Simulation summary

In the lab, NaBiO3 (R-3) shows a band gap of 2.6 eV. When ilmenite NaBiO3 (R-3) (on the r2SCAN structure) is calculated with G0W0@r2SCAN, the computed band gap is 3.03 eV. As measured, CuInTe2 (I-42d) has a band gap of 0.95 eV (chalcopyrite, 298 K). We ran HSE06 on chalcopyrite CuInTe2 and found that its computed band gap is 1.04 eV. In the lab, CMnO3 (R-3c) shows a = 4.777, c = 15.664 Å (calcite type (rhodochrosite), 299 K, X-ray diffraction). When rhodochrosite (CMnO3) is calculated with PBEsol, the unit-cell parameter a is 4.743 angstrom and the c-axis lattice parameter is 15.385 angstrom. When Zr2InC MAX phase (P63/mmc) is calculated with r²SCAN, the crystal cohesive energy is 6.18 eV per atom. Experimentally, NTi (Fm-3m) has a = 4.23 Å. We ran PBE on osbornite (NTi) and found that its unit-cell parameter a is 4.246 angstrom. Experimentally, LuPd (Pm-3m) has a = 3.422 Å (diffraction). We ran HSEsol on B2 LuPd and found that its unit-cell parameter a is 3.404 angstrom. When CeO2 (Fm-3m) is measured, the C44 is 60 GPa (fluorite, single crystal, 298 K). When ceria (CeO2) (Fm-3m) is calculated with optB86b-vdW, the elastic stiffness c33 is 341 GPa, the elastic stiffness c44 is 55.3 GPa and the elastic stiffness c66 is 55.3 GPa. When K2Mn(SO4)2·2H2O (P-1) is calculated with HSEsol, the unit-cell parameter a is 6.493 angstrom, the lattice parameter b is 7.344 angstrom, the c-axis lattice parameter is 10.634 angstrom, the lattice angle α is 72.59 deg, the lattice parameter β is 74.08 deg and the angle between the a and b axes is 69.03 deg.